Simulation summary

Task: estimate the rVV10 result for CaSnO2 [P4mm, #99].
Answer: mean atomic volume 18.0 A^3/atom

Task: estimate the DFT-PBE result for Pt3PdGeSi3 [Pm, #6] ((100) biaxial strain, ε = -1.5%).
Answer: mean atomic volume 15.5 A^3/atom

Task: estimate the SevenNet-0 (machine-learned potential) result for Mo2Co [Fm-3m, #225].
Answer: mean atomic volume 15.7 A^3/atom

Q: What does DFT-PBEsol give for Zr4Hf3N7 [C2/m]?
A: The mean atomic volume is 11.6 A^3/atom.

Task: estimate the DFT-PBEsol result for HFeS2 [Cmcm] (remark: doubtful).
Answer: mean atomic volume 13.3 A^3/atom

Q: What does Stillinger-Weber (force field) give for HgZnS2 [P3m1, #156] (+2% [11-20] uniaxial strain)?
A: The mean atomic volume is 22.5 A^3/atom.

Task: estimate the DFT-PBE result for RbLaAsCl [R3m, #160].
Answer: mean atomic volume 34.7 A^3/atom

Task: estimate the DFT (LDA) result for In2BSbAs2 [Imm2, #44].
Answer: mean atomic volume 24.0 A^3/atom

Q: What does DFT-PBEsol give for Ba3ZrTi2O9 [P4mm, #99]?
A: The mean atomic volume is 13.4 A^3/atom.

Task: estimate the DFT-PBE result for Zn2BiBr [R-3m, #166].
Answer: mean atomic volume 25.8 A^3/atom

Task: estimate the DFT-PBE result for Al2PSb [P4/mmm, #123] (under an applied pressure of 6 GPa).
Answer: mean atomic volume 19.0 A^3/atom

Q: What does DFT-PBEsol give for C14 ScFe2 [P6_3/mmc, #194] ((10-10) biaxial strain, ε = -1%)?
A: The mean atomic volume is 13.1 A^3/atom.
Measurements on unstrained ScFe2 (Fd-3m) find a volume of 14.53 Å³/atom (diffraction).